Simulation summary

crystal; space group; system; experiment; method; remark; result
Ge2N2O; No. 139; at 4.5 GPa; -; WC; -; density of states within about 0.2 eV of the Fermi level 0.124 states/eV per atom
ZrNbC2; No. 166; -0.75% uniaxial strain along [0001]; -; optB88-vdW; doubtful: it includes the strain energy of another functional's geometry; energy relative to the unstrained cell 1.558 meV/atom
Cd3SeTe2; P3m1; -; -; AM05; -; formation energy -0.46 eV/atom
Mg2SnSiO6; R3; -; -; rigid-ion Morse (force field); -; volume 10.3 Å³/atom
ordered W0.5Mo0.5S2; -; ultrathin sheet, +0.75% biaxial strain in its plane; -; PET-OMAD-S (machine-learned potential); without LO-TO splitting; highest zone-center phonon 447 cm-1
Ni3Fe; No. 166; +2% uniaxial strain along [11-20]; unstrained Ni3Fe (Pm-3m): volume = 11.14 Å³/atom (diffraction); EAM (force field); -; volume 10.8 Å³/atom
TaNbO5; Pmm2; -; -; PET-OMat-S (machine-learned potential); -; volume 14.4 Å³/atom
PtNiGeSi; Pm; at 5 GPa; -; WC; -; volume 13.9 Å³/atom
NaGaS2; P-6m2; -; -; PBE+D3(BJ); -; density of states within about 0.2 eV of the Fermi level 0.622 states/eV per atom
ordered Hg0.5Zn0.5Se; No. 156; +1.6% biaxial strain in the (10-10) plane; -; AM05; doubtful: the gap is so narrow that the bands may be crossed or inverted; computed band gap 0.03 eV
ordered Hf0.25Zr0.5Ti0.25O2; No. 12; -; -; MACE-MPA-0 (machine-learned potential); -; volume 12.5 Å³/atom
Sc2In; No. 194; +0.5% biaxial strain in the (11-20) plane; -; MACE-MPA-0 (machine-learned potential); -; volume 23.5 Å³/atom
ZnIn2Se4; I-4; +1% biaxial strain in the (001) plane; -; GGA-PBEsol; doubtful: the pseudopotential, basis or grid may have caused an error; energy relative to the unstrained cell 2.078 meV/atom
GeSi15; Amm2; +1% biaxial strain in the (010) plane; -; revTPSS; doubtful; electron effective mass 0.48 m_e
VNbO4; No. 4; spins ferromagnetic; -; GGA-PBE; -; "density of states within about 0.4 eV of the Fermi level 0.420 states/eV per atom; spin polarisation near the Fermi level 82.65 %; largest spin moment on one atom 1.689 μB"
ordered PtGe0.5Si0.5; No. 26; +3.38% shear strain between [001] and [100]; -; GGA-PBEsol; -; "density of states within about 0.2 eV of the Fermi level 0.235 states/eV per atom; energy relative to the unstrained cell 3.303 meV/atom; shear stress 2.006 GPa"
LaIrGe3; I4mm; -1% biaxial strain in the (001) plane; unstrained LaIrGe3 (I4mm): a = 4.434 Å (single crystal, 300 K, single-crystal X-ray diffraction); r²SCAN; -; "lattice constant a 4.404 Å; lattice constant c 10.18 Å; density 9.240 g/cm³; mean distance to the nearest neighbour 2.585 Å; shortest distance from La to its first shell of neighbours 3.212 Å; longest distance from La to its first shell of neighbours 3.510 Å"
LaMn6CoO12; C2/m; -; -; PBE+U; -; formation energy -2.16 eV/atom
ZrMoN2; R-3m; -; -; GGA-PBE; -; "density of states within about 0.2 eV of the Fermi level 0.547 states/eV per atom; mean Fermi velocity 4.732 10⁵ m/s"
Ba2In2O5; Ima2; +1% uniaxial strain along [001]; -; MACE-MPA-0+D3(BJ) (machine-learned potential); -; "energy relative to the unstrained cell 0.612 meV/atom; uniaxial stress, positive in tension 1.122 GPa"
wurtzite CdO; P63mc; -; -; DFT-LDA; -; "shear modulus (Hill average) 15.08 GPa; Young's modulus (Hill average) 43.32 GPa; elastic constant C11 152.7 GPa; elastic constant C12 122.4 GPa; elastic constant C13 104.8 GPa; elastic constant C33 107.7 GPa"
Ag2CoSnO4; C2/m; no spin; -; GGA-PBE; -; "lattice constant a 13.23 Å; lattice constant b 3.095 Å; lattice constant c 5.288 Å; density 7.089 g/cm³; mean distance to the nearest neighbour 2.057 Å"
Pb2TiSnO6; No. 107; at 1.5 GPa; -; PET-OMat-S (machine-learned potential); -; volume 14.5 Å³/atom
ordered W0.5Mo0.5S1.75Se0.25; No. 6; -1.5% biaxial strain in the (001) plane, other dimensions held; -; GFN1-xTB (tight binding); -; "hole mass (harmonic mean over directions) 0.834 m_e; energy relative to the unstrained cell 5.341 meV/atom; mean in-plane stress, positive in tension -3.381 GPa"